Computed values

With GFN1-xTB (tight binding), we obtain for PbSi<sub>4</sub>C<sub>5</sub> (R3m) an incompressibility of 180 GPa.

Calculations on In<sub>2</sub>NSb (P3m1) with DFT (PBEsol) (remark: doubtful) yield a DOS near E<sub>F</sub> (about ±0.2 eV) of 0.280 states/eV per atom and a mean Fermi speed of 7.680 10⁵ m/s.

With vdW-DF-cx, we obtain for HfZrPb<sub>2</sub>O<sub>6</sub> (Pmm2) (remark: doubtful: it includes the strain energy of another functional's geometry) a formation energy from the elements of -2.80 eV per atom.

Measurements on HgTe (F-43m) find a bulk modulus of 42.3 GPa. With PET-MAD-S 1.6 (machine-learned potential), we obtain for HgTe (F-43m) an incompressibility of 38 GPa.

In experiments on Zn2SiO4 (R-3), the volume is 12.46 Å³/atom (diffraction). Calculations on Zn2SiO4 (Pbam) with DFT (PBEsol) yield a mean atomic volume of 9.2 Å³ per atom.

Calculations on Ni3B (Pnma) with DFT (PBEsol) yield a DOS near E<sub>F</sub> (about ±0.4 eV) of 0.883 states/eV per atom.

Calculations on ordered PbS<sub>0.6</sub>Te<sub>0.4</sub> (I-4m2) with DFT-LDA yield a computed E<sub>g</sub> (direct) of 0.484 eV.

With DFT (PBEsol), we obtain for Cd<sub>5</sub>S<sub>2</sub>Se<sub>2</sub>Te (I-4m2) a mean atomic volume of 27.8 Å³ per atom.

With DFT (PBEsol), we obtain for Ca<sub>2</sub>PCl (P3m1) a total (electronic + ionic) dielectric constant of 9.6.

With LDA (VWN), we obtain for SnCd<sub>7</sub> (P4/mmm) a computed E<sub>gap</sub> of 0.00 eV.

With PBE0@PBE, we obtain for Pt<sub>3</sub>PO<sub>4</sub>F<sub>3</sub> (R3) a computed E<sub>g</sub> (direct) of 3.049 eV.

Calculations on LiCuS (P-42m) with r2SCAN meta-GGA yield an electron effective mass of 0.19 mₑ.

Calculations on a 2D sheet of PbP with DFT (PBEsol) yield a mean nearest-neighbour (NN) spacing of 2.626 Å, a thickness between the outermost atoms of 5.882 Å, a unit-cell edge length a of 4.063 Å, a unit-cell edge length b of 23.98 Å and a ⟨d⟩ from the Pb site to its 4 NNs of 2.725 Å.

Calculations on tausonite (TiSrO<sub>3</sub>) (+1% uniaxial deformation along [110]) with DFT (PBE) yield a strain-induced change in total energy of 0.909 meV per atom and a longitudinal stress in uniaxial tension (+) or compression (−) of 2.651 GPa.

With HSEsol, we obtain for ScGaCu<sub>2</sub>Se<sub>4</sub> (I-4) a computed E<sub>g</sub> (direct) of 2.162 eV.

Calculations on Ba2LaNbSe6 (C2/m) with SevenNet-l3i5 (machine-learned potential) yield a mean atomic volume of 31.1 Å³ per atom.

Calculations on Fe<sub>6</sub>GeAs (R-3m) with DFT (PBE) yield a magnetization M of 1.36 Bohr magnetons per atom.

Calculations on TiNbSe4 (P-6m2) with rev-vdW-DF2 yield a DOS near E<sub>F</sub> (about ±0.2 eV) of 0.723 states/eV per atom.

Calculations on SnMn<sub>4</sub>P<sub>10</sub> (R3m) with DFT (PBE) yield a magnetization M of 0.92 Bohr magnetons per atom.

Calculations on CuNiCo (P3m1) (uniaxial [11-20] strain of -2.4%, laterally clamped) with DFT (PBE) yield a mean nearest-neighbour (NN) spacing of 2.443 Å, a minimum first-shell coordination distance d<sub>min</sub> of Co of 2.443 Å and a longest Co–neighbour distance in the first coordination sphere of 2.562 Å.

With SevenNet-l3i5 (machine-learned potential), we obtain for ordered Sn<sub>0.25</sub>Si<sub>0.75</sub>O<sub>2</sub> (Fmm2) a mean atomic volume of 20.3 Å³ per atom.

Calculations on Ni<sub>3</sub>WGeSi<sub>3</sub> (Pm) with MACE-MPA-0 (machine-learned potential) (remark: doubtful: it relaxed to a cell whose proportions differ from the given one's by over 8%) yield an incompressibility of 166 GPa.

With DFT (PBEsol), we obtain for bcc In a DOS near E<sub>F</sub> (about ±0.2 eV) of 0.466 states/eV per atom, a mean Fermi speed of 14.96 10⁵ m/s, a second-order elastic constant C<sub>11</sub> of 41.19 GPa, a second-order elastic constant C<sub>12</sub> of 43.82 GPa and a second-order elastic constant C<sub>44</sub> of 11.26 GPa.

With rSCAN, we obtain for a 2D sheet of MoO<sub>2</sub> an ionization potential (IP) of 6.99 eV.